BaHfCCl(11-20) in R3m, rhombohedral, 7.1 Å film by PBEsol -> CBM depth below vacuum 1.8 eV
SnGeS2Se2 in Pm, monoclinic, sheet, 3 layers by r2SCAN+rVV10 (remark: doubtful) -> CBM depth below vacuum 5.5 eV
Cs2InAlBrCl5 in I4mm by PBE -> computed energy band gap 2.8 eV
GaAl2Sb3 in P3m1, trigonal, neutral Ga on the Al site (GaAl) (site 2 of 2), 24-atom cell by HSE06@PBE -> computed width of the largest electronic gap close to EF 1.114 eV, computed E_LUMO − E_HOMO 1.114 eV
zinc-blende BP(110) in F-43m, cubic, 6.4 Å film by HSE06@PBE -> computed energy band gap 1.5 eV [observed: bulk BP (zincblende, F-43m): band gap = 2.1 eV (300 K)]
GeCrTe3 in R-3, rhombohedral, sheet, 2 layers by HSEsol -> CBM depth below vacuum 4.5 eV
fcc Co(110), 13.7 Å film by PBE -> computed energy band gap 0.0 eV [observed: bulk Co (A1, Fm-3m): band gap = 0 eV (metallic, no gap)]
MgBi2TiS6 in R3, rhombohedral, substitutional Zn on the Bi site (ZnBi) (site 2 of 2), 1 in 6 by PBEsol (remark: doubtful) -> total magnetization of the cell 0.237 Bohr magnetons, maximum local spin moment 0.014 Bohr magnetons
WTiC2 in R-3m, rhombohedral by PET-OMAD-S (machine-learned potential) -> mean atomic volume 10 Å3/atom
CdZnSe2 in R3m, (11-20) surface, 8.3 Å film by HSE06@PBE -> CBM depth below vacuum 3.9 eV
LaNi2Si2 in I4/mmm, tetragonal by SevenNet-0 (machine-learned potential) -> mean atomic volume 16 Å3/atom
Cd4SSeTe2 in Pmm2, orthorhombic by PET-MAD-S 1.6+D3(BJ) (machine-learned potential) -> Hill shear modulus 13.58 GPa, Hill Young's modulus EH 37.12 GPa
B2PSb in P3m1, trigonal by HSE03 -> computed energy band gap 0.8 eV
RbAu4In2(101) in I4/mcm, tetragonal, 9.1 Å film by r2SCAN+SOC (remark: doubtful: it includes the strain energy of another functional's geometry) -> surface energy per unit area 0.6 J/m2
Sn2Ge4Se3Te3(010) in Cm, monoclinic, 18.8 Å film by HSE06@PBE -> CBM depth below vacuum 4.0 eV
TaNb2C3 in P-3m1, Ti substituting for Nb, 1 in 8 by PBE -> DOS near EF (about ±0.4 eV) 0.351 states/eV per atom
TiNb2TaC4 in P2/m, monoclinic, substitutional W on the Ta site (WTa), 1 in 4 by r2SCAN -> lattice parameter a 5.427 Å, b-axis lattice constant 3.136 Å, lattice parameter c 5.431 Å, doped-site bond distance d_avg, averaged over the 6 nearest neighbours 2.194 Å, per-atom volume change ΔV/V0 -0.547 %
Pb4TeSe3 in Pm-3m, neutral Cu interstitial, 32-atom cell, from the pure elements by PBEsol -> formation enthalpy 0.8 eV
Ni3Sn4(001) in C2/m, monoclinic, 10.0 Å film by LDA -> DOS near EF (about ±0.2 eV) 0.606 states/eV per atom
ordered Sb2S1.5Te1.5, neutral Sb vacancy (VSb) (next to 5 S and 1 Te) in a sheet, 20-atom cell by PBEsol -> thickness d from the bottommost to the topmost atom 7.330 Å, average outward relaxation of the first-neighbor shell around the defect 0.208 Å, maximum host-atom displacement 0.597 Å
rock-salt MgSe(001), 13.6 Å film by LDA -> IP 5.4 eV
CsFe2As2(101) in I4/mmm, tetragonal, 3.6 Å film by PBEsol -> workfunction 4.1 eV [observed: CsFe2As2 (122-type iron arsenide, I4/mmm): work function = 1.3 eV ((001) face, photoemission spectroscopy)]
K2NiF4-type Ba2PbO4(001), 6.6 Å film by PBEsol -> surface energy per unit area 0.6 J/m2
ZrSnGeSi3N8 in R3m, rhombohedral, neutral N vacancy (VN) (next to 1 Ge, 2 Si and 1 Zr), 28-atom cell by r2SCAN -> average outward relaxation of the first-neighbor shell around the defect 0.002 Å, maximum host-atom displacement 0.378 Å
ordered In0.4Ga0.6As in Cm, monoclinic, neutral Cu interstitial defect (Cu_i), 30-atom cell by PBE -> maximum host-atom displacement 0.086 Å
HfSnO4 in Cmmm, (010) surface, 13.6 Å film by PBEsol -> IP 7.4 eV
GaAlO3 in Cm, neutral Al vacancy (6-fold site), 30-atom cell by PBE -> average outward relaxation of the first-neighbor shell around the defect 0.255 Å, maximum host-atom displacement 0.429 Å
Sn3GeO8 in P2/m, Bi substituting for Sn (site 2 of 2), 1 in 6 by PBEsol -> lattice parameter a 4.704 Å, b-axis lattice constant 3.187 Å, lattice parameter c 9.507 Å, doped-site bond distance d_avg, averaged over the 6 nearest neighbours 2.178 Å, per-atom volume change ΔV/V0 3.277 %
Ti7Nb3Si6 in P-62m, Sc substituting for Ti (15-fold site), 1 in 14 by PBEsol -> energy of substitution -0.1 eV
4H-Ge in P63/mmc, neutral Ge vacancy (site 2 of 2), under -3% of biaxial strain in the (0001) plane, 32-atom cell by PBE -> average outward relaxation of the first-neighbor shell around the defect -0.436 Å, maximum host-atom displacement 0.457 Å
corundum-type In2O3(0001), 12.3 Å film by r2SCAN+rVV10 -> computed direct band gap 1.671 eV [observed: bulk In2O3 (cubic, Ia-3): band gap = 2.8 eV]
PtSe in P42/mmc, tetragonal, substitutional As on the Se site (AsSe), 1 in 16 by r2SCAN -> energy of substitution 0.8 eV